DFT results

With HSE06+D3, we obtain for C6H6INO [P2_1] (pressure: 0.5 GPa) a volume of 11.2 Å³ per atom.
Calculations on tetradymite-type Bi2Te2Se (uniaxial strain ∥ [11-20]: +1.5%) with LDA (VWN) (remark: doubtful: the gap is so narrow that the bands may be crossed or inverted) yield a theoretical smallest direct gap of 0.092 eV. In the lab, Bi2Te2Se (R-3m) shows a band gap of 0.3 eV (n-type).
Calculations on CoPt3Al12 [P4/mmm] (-1.5% equibiaxial strain in (001)) with r2SCAN (remark: doubtful) yield an energy relative to the unstrained cell of 6.016 meV/atom.
With GFN1-xTB (tight binding), we obtain for PbTe [P6_3/mmc] (uniaxial strain ∥ [0001]: -1%) a volume of 30.1 Å³ per atom. In the lab, unstrained PbTe (Fm-3m) shows a volume of 29.18 Å³/atom (diffraction).
Calculations on CsRb2AsO4 [I-42m] with vdW-DF-cx yield an electron effective mass of 0.43 electron masses.
With MACE-MPA-0 (machine-learned potential), we obtain for TaNbInB [P-3m1] a lowest optical phonon at the zone centre (negative if imaginary) of 51.91 cm⁻¹.
With r2SCAN, we obtain for NaCl-type InP (-0.5% equibiaxial strain in (001)) a volume of 20.6 Å³ per atom. Experimentally, unstrained InP (F-43m) has a volume of 25.03 Å³/atom (diffraction).
Calculations on Sc4Sn3Ge [Pmm2] with r2SCAN yield a lattice constant a of 4.050 Å, a lattice constant b of 4.195 Å, a lattice constant c of 10.67 Å, a density of 5.576 g/cm³, a mean distance to the nearest neighbour of 2.874 Å and a shortest distance from Sn to its first shell of neighbours of 2.854 Å.
With r2SCAN, we obtain for CrTi3C2N2 [P3m1] (with the lattice vectors of CrMo3C2N2) a mean distance to the nearest neighbour of 2.105 Å and a mean distance from the Ti site to its 6 nearest neighbours of 2.173 Å.
Calculations on MnAlGe [Pmmn] (↑↑↓↓ spin order) with r2SCAN yield a theoretical band gap of 0.00 eV. Measurements on MnAlGe (P4/nmm) find a band gap of 0 eV (metallic, no gap).
With HSE06+D3, we obtain for TiBr2I2 [Cmmm] a longest distance from Ti to its first shell of neighbours of 2.395 Å.
With PBEsol, we obtain for Rb2CuNiCl6 [P-3m1] (+2% equibiaxial strain in (0001)) a spin polarisation near the Fermi level of -14.10 % and a largest spin moment on one atom of 1.290 μB.